Simulation summary

CuAgIn2Se4 (space group I-4); PBEsol; energy of mixing from CuInSe2 and AgInSe2 in the I-42d structure: 3.017 meV/atom
Ta6C2N (space group P312), neutral N interstitial, 27-atom cell, from the pure elements; PBE; formation energy: -0.41 eV
cubic CoFe₇ (space group Im3̄m), point defect Zn_{Fe} (next to 8 Fe), 14.3% Zn-doped; PBEsol; spin polarisation near the Fermi level: -19.24 %; largest spin moment on one atom: 2.516 μB
Ti2VCN2 (space group Immm), (010) surface, 4.2 Å film; PBEsol; density of states within about 0.2 eV of the Fermi level: 0.488 states/eV per atom
hexagonal Ge₃Ti₅ (space group P6₃/mcm), point defect Ge_{Ti} (q = 0) (8-fold site), periodic cell with 32 atoms; PBEsol; density of states within about 0.4 eV of the Fermi level: 0.740 states/eV per atom
tetragonal O₂Si(1 1 0) (space group I4̄), d_slab = 6.3 Å; PBE0@PBE; calculated smallest direct gap: 6.047 eV; vs measured: bulk O2Si (P42/mnm): optical gap 8.75 eV (single crystal, 290 K, optical absorption threshold)
2H-S₂Sn (space group P3̄m1), freestanding sheet, layer count 1; r2SCAN+rVV10; calculated smallest direct gap: 2.164 eV; vs measured: bulk S2Sn (CdI2 type, P-3m1): smallest direct gap 2.88 eV (single crystal, forbidden direct transitions, optical absorption)
hexagonal CoRh (space group P6̄m2); PBEsol; lattice constant a: 2.617 Å; lattice constant c: 4.135 Å; density: 10.96 g/cm³; mean distance to the nearest neighbour: 2.561 Å; shortest distance between two atoms: 2.561 Å
rock-salt MgSe(1 1 0) (space group Fm3̄m), d_slab = 7.8 Å; PBE; calculated band gap: 1.32 eV; vs measured: bulk MgSe (zinc blende, F-43m): band gap 4.05 eV (300 K)
3R-MoSe2 (space group R3m), neutral Mo interstitial, 36-atom cell, Se-rich; r2SCAN+rVV10 (remark: doubtful: it includes the strain energy of another functional's geometry); formation energy: 5.88 eV
tetragonal CuMgO₂(0 0 1) (space group I4₁/amd), d_slab = 4.5 Å; LDA; mean distance to the nearest neighbour: 2.000 Å; shortest distance between two atoms: 2.000 Å
monoclinic In₄SSe₂Te (space group Pm); PBE+D3(BJ); density: 5.360 g/cm³; mean distance to the nearest neighbour: 2.646 Å; lattice constant a: 7.039 Å; lattice constant b: 4.070 Å; lattice constant c: 8.690 Å; β of the conventional cell: 104.9 °
AgIn, (100) surface slab, ~12 Å slab cut parallel to {101} of the tetragonal parent structure, with Sn occupying the outermost In sites; PBE (remark: doubtful); density of states within about 0.2 eV of the Fermi level: 0.414 states/eV per atom
orthorhombic CoCuO₄ (space group Cmmm), point defect Au_{Cu}, 1 out of 4; PBEsol; lattice constant a: 6.096 Å; lattice constant b: 6.246 Å; lattice constant c: 2.946 Å; mean distance from the doped site to its 6 nearest neighbours: 1.986 Å; change in volume per atom: 3.214 %
GaAl3N4 (space group P3m1); PBEsol; lattice constant a: 3.130 Å; lattice constant c: 10.08 Å
Li3SbSe3 (space group R-3); PBEsol; hole mass (harmonic mean over directions): 1.130 m_e
monoclinic Se₄TiZr (space group P2/m), freestanding sheet, layer count 1; LDA (remark: doubtful); density of states within about 0.2 eV of the Fermi level: 0.179 states/eV per atom
hexagonal PW(112̄0) (space group P6̄m2), d_slab = 4.8 Å; LDA; calculated band gap: 0.00 eV; vs measured: bulk PW (Pnma): band gap 0 eV (a metal, no gap)
tetragonal Au₂Pd (space group I4/mmm); WC (remark: doubtful: it includes the strain energy of another functional's geometry); formation energy: -0.05 eV/atom
orthorhombic HfW(1 0 0) (space group Cmmm), d_slab = 11.7 Å; LDA; density of states within about 0.2 eV of the Fermi level: 1.221 states/eV per atom
H₂O₂Zn, freestanding sheet; HSE06@PBE; ionization energy: 5.65 eV
cubic Cu₃Ni(1 1 1) (space group Pm3̄m), d_slab = 4.1 Å; WC (remark: doubtful); density of states within about 0.2 eV of the Fermi level: 0.675 states/eV per atom
orthorhombic Fe₂NiPt(1 1 0) (space group Pmmm), d_slab = 8.5 Å; EAM (force field); surface energy: 2.13 J/m2
monoclinic Ni₄VZr(1 0 0) (space group C2/m), d_slab = 7.8 Å; PBEsol; density of states within about 0.2 eV of the Fermi level: 0.962 states/eV per atom